DFT results

Crystal; Space group; Case; Functional; Remark; Result; expt.
Mn2Co3RuSn2; Fmmm; -; MACE-MPA-0 (machine-learned potential); -; bulk modulus K 182 GPa; -
Pb2MgSSe2; #44; -; DFT-r2SCAN; -; atomic volume 26 Å³/atom; -
MgIn2SeS3; #1; +1.2% uniaxial strain along [100]; DFT-r2SCAN; -; static k value 8; -
ordered Rb0.75Li0.25I2; #8; -; DFT-r2SCAN; without LO-TO splitting; highest phonon wavenumber at q = 0 (without LO–TO splitting) 323 1/cm; -
NaLiMg2B2N4; #21; -; DD-RSH-CAM; -; calculated band-gap energy 5.0 eV; -
tantalum monoarsenide; #109; at 8 GPa; HSEsol; -; calculated band-gap energy 0.0 eV; -
CdZnGeO4; #74; -; DFT-PBEsol; without LO-TO splitting; highest phonon wavenumber at q = 0 (without LO–TO splitting) 626 1/cm; -
CsAuCdTe2; #67; -; optB88-vdW; -; atomic volume 38 Å³/atom; -
ordered Sc0.5Al0.5N; #26; -0.75% uniaxial strain along [010]; DFT-PBEsol; -; total energy per atom referenced to zero strain 0.176 meV/atom; -
ZrW5N6; #164; -; DFT-r2SCAN; -; electronic density of states near the Fermi level (within about 0.4 eV) 0.527 states/eV per atom; -
La2Pt4ZnAg3; #21; -; optB86b-vdW; -; electronic density of states near the Fermi level (within about 0.2 eV) 0.370 states/eV per atom; -
Ga2Al2BP5; #160; -; DFT-HSE06; -; electron effective mass 0.23 m0; -
zinc monoselenide; #160; +2% biaxial strain in the (0001) plane; DFT-PBEsol; -; atomic volume 23 Å³/atom; unstrained ZnSe (F-43m): volume = 22.76 Å³/atom (diffraction)
Rb2Mg2AsSb; P4mm; -; DFT-PBEsol; -; "crystal density 3.749 g/cc; average distance from each atom to its closest neighbor 3.066 Å; unit-cell edge length a 4.716 Å; c 8.288 Å; average distance from the Rb site to its 13 nearest neighbors 3.829 Å"; -
Ni2Ir; #187; -; HISS; doubtful: the cell isn't fully relaxed; atomic volume 13 Å³/atom; -
AlSe; R-3m; on the lattice of AlTe; r2SCAN+D3(BJ); -; min. optical phonon freq. at Γ (imag. as negative) 65.92 1/cm; -
Sr2ScO3H; I4mm; on the lattice of Sr2AlO3H; DFT-r2SCAN; without LO-TO splitting; highest phonon wavenumber at q = 0 (without LO–TO splitting) 1123 1/cm; -
Sr2CdBi2; Cmc21; -; PET-OMat-S (machine-learned potential); -; atomic volume 36 Å³/atom; -
ε-Ag3Sn; Pmmn; -1% biaxial strain in the (001) plane; MACE-MPA-0 (machine-learned potential); -; atomic volume 19 Å³/atom; unstrained Ag3Sn (Pmmn): volume = 18.49 Å³/atom (diffraction)
Ti4N3; #139; -; PET-MAD-S 1.6 (machine-learned potential); -; "shear modulus (VRH average) 139.1 GPa; E_VRH 343.5 GPa; C11 448.1 GPa; C12 100.8 GPa; C13 105.6 GPa; C33 420.8 GPa"; -
Ga2NAs; #115; +4.5% shear strain between [110] and [001]; optPBE-vdW; -; "total energy per atom referenced to zero strain 6.779 meV/atom; shear stress component 2.784 GPa"; -
Li3LaAs2; P-3m1; -; PET-MAD-S 1.6+D3(BJ) (machine-learned potential); -; atomic volume 19 Å³/atom; -
WRu3Al2; #123; -; HISS; -; calculated band-gap energy 0.0 eV; -
ordered Cd0.75Hg0.25Se; #160; -; HSE12s; -; calculated band-gap energy 1.0 eV; -